## Rb2Se2O5 [P1, no. 1]
r2SCAN meta-GGA results
theoretical band-gap energy: 3.93 eV

## Cs2PoSe3 [Cm, no. 8]
HSE06 hybrid DFT results
theoretical band-gap energy: 2.20 eV

## Tm2PtO2Se2Cl2 [P-3m1, no. 164]
vdW-DF-cx results
remark: 4f levels left out
theoretical band-gap energy: 1.40 eV

## Cs2LiBiF6 [Fm-3m, no. 225]
HSE06 hybrid DFT results
theoretical band-gap energy: 6.29 eV

## HP-Bi2O3
HSE06 hybrid DFT results
theoretical band-gap energy: 2.58 eV
lab value: Bi2O3 (phase not stated): band gap 2.8 eV (n-type)

## LiZn2GaO4 [Pmn21, no. 31]
HSE06 hybrid DFT results
theoretical band-gap energy: 3.71 eV

## CsBiF6 [R-3]
G0W0 with spin-orbit coupling results
theoretical band-gap energy: 7.40 eV

## K3(BH4)2Cl [P-3m1, no. 164]
r2SCAN+rVV10 results
theoretical band-gap energy: 6.42 eV

## Ge2TeI2 [P-3m1]
r2SCAN+rVV10 results
theoretical band-gap energy: 1.30 eV

## Li4BaZn4 [P-3m1, no. 164]
r2SCAN meta-GGA results
theoretical band-gap energy: 0.00 eV

## Tl2IBr [Fm-3m]
HSE06 hybrid DFT results
theoretical band-gap energy: 2.25 eV

## ordered In0.75Ga0.25Te [P3m1, no. 156]
HSE06+D3 results
theoretical band-gap energy: 0.64 eV

## NaCu2P [P4/nmm, no. 129]
HSE06 hybrid DFT results
theoretical band-gap energy: 0.34 eV

## YBi2O3Cl3 [P21/m]
HSE06 hybrid DFT results
theoretical band-gap energy: 4.40 eV

## LaB2N3 [P-62m, no. 189]
DD-r2SCANH with spin-orbit coupling results
theoretical band-gap energy: 2.93 eV

## CaSnI4 [Pmm2, no. 25]
HSE06 hybrid DFT results
theoretical band-gap energy: 1.90 eV

## Ti6CoPb2 [P-62m, no. 189]
r2SCAN meta-GGA results
theoretical band-gap energy: 0.00 eV

## Rb2PbBr6 [I4/m, no. 87]
r2SCAN+rVV10 results
theoretical band-gap energy: 0.75 eV

## RbKWO4 [C2/m, no. 12]
r2SCAN meta-GGA results
theoretical band-gap energy: 5.32 eV

## LiCuS [Cmme, no. 67]
r2SCAN+D4 results
theoretical band-gap energy: 1.39 eV
lab value: LiCuS (phase not stated): optical gap 2.0 eV (indirect transition assumed, sputtered film, optical transmission and reflection)

## cubic perovskite KCaH3
HSE06 hybrid DFT results
theoretical band-gap energy: 4.48 eV

## Sr4PbSn [P21/m, no. 11]
HSE06 hybrid DFT results
theoretical band-gap energy: 0.50 eV

## NaTlO2 [R-3m, no. 166]
HSE06 hybrid DFT results
theoretical band-gap energy: 1.87 eV

## α-PtO2 [P-3m1, no. 164]
HSE06 hybrid DFT results
theoretical band-gap energy: 2.97 eV
lab value: PtO2 (P-3m1): band gap 1.8 eV (nanostructure, quoted from Jin et al.)